Computed values

At the r2SCAN meta-GGA level, Sr2Ca3Zn2 (P-1) shows a lattice parameter a of 4.440 Å, a lattice parameter b of 6.903 Å and a c of 9.440 Å.
At the HSE06+D3(BJ) level, CaB2N4H16 (C2/m, no. 12) shows a calculated maximum gap around the Fermi energy of 7.156 eV and a calculated occupied-unoccupied gap of 7.156 eV.
At the r2SCAN meta-GGA level, Zn_Al (site 2 of 3) in Ba7Al10 (R-3m, no. 166) (1 in every 20 substituted) shows a lattice parameter a of 6.052 Å, a c of 49.35 Å, an average bond length at the dopant site (3 nearest neighbors) of 2.663 Å and a ΔV/V (per-atom volumes) of -0.276 %.
At the rVV10 level, a sheet of TiMnS4 (P2/m) (2 layers) shows a calculated bandgap energy of 0.00 eV.
At the PET-OMAD-S (machine-learned potential) level, V_Ag⁰ (site 6 of 7) in AuAg12Sn3 (Amm2, no. 38) (32-atom supercell, referenced to the pure elements) shows a formation energy of 0.72 eV.
At the r2SCAN meta-GGA level, Ti_In in wurtzite InP (1 in every 24 substituted) shows a lattice parameter a of 4.162 Å, a c of 6.835 Å, an average bond length at the dopant site (4 nearest neighbors) of 2.453 Å and a ΔV/V (per-atom volumes) of -0.453 %.
In experiments on FePt2Ni (P4/mmm), a = 3.871, c = 3.635 Å (ferronickelplatinum). According to r2SCAN meta-GGA, FePt2Ni (P4/mmm, no. 123) has a lattice parameter a of 3.858 Å and a c of 3.637 Å.
According to r2SCAN meta-GGA, Ag2SiSeTe2 (Cmc21, no. 36) has an E_form of -0.15 eV per atom.
At the GGA-PBEsol level, TaNb14Ir (Cmmm, no. 65) shows a D(E) averaged from about 0.4 eV below to about 0.4 eV above E_F of 1.143 states/eV per atom.
At the Hartree-Fock level, Li2NbO3 (C2/m, no. 12) shows a calculated occupied-unoccupied gap of 8.757 eV.
At the HSE06 hybrid DFT level, H_i⁰ in K2MgCl2I2 (I4/mmm, no. 139) (simulation box of 35 atoms) shows a calculated maximum gap around the Fermi energy of 3.362 eV, a calculated occupied-unoccupied gap of 3.362 eV and a M_tot per cell of 1 μB.
At the GGA-PBEsol level, a (10-11)-oriented surface of geikielite (MgTiO3) (thickness t = 8.3 Å) shows an electron affinity (EA) of 2.81 eV.
According to DFT-LDA, B_i⁰ in MoN (Pm-3m, no. 221) (simulation box of 24 atoms) has a D(E) averaged from about 0.4 eV below to about 0.4 eV above E_F of 0.450 states/eV per atom.
At the DFT-LDA level, V_P⁰ (site 1 of 6) in In4P3As (Pm, no. 6) (32-atom supercell, referenced to the pure elements) (remark: doubtful: it includes the strain energy of another functional's geometry) shows a formation energy of 2.53 eV.
According to r2SCAN meta-GGA, V_Ga⁰ in ScNi4Ga (F-43m, no. 216) (24-atom supercell, referenced to the pure elements) has a formation energy of 2.13 eV.
Experiment gives MgS (Fm-3m) a bulk modulus of 78.9 GPa (powder, high-pressure equation of state). At the PET-MAD-S 1.6 (machine-learned potential) level, MgS (I-43m, no. 217) shows a bulk modulus K of 42 GPa.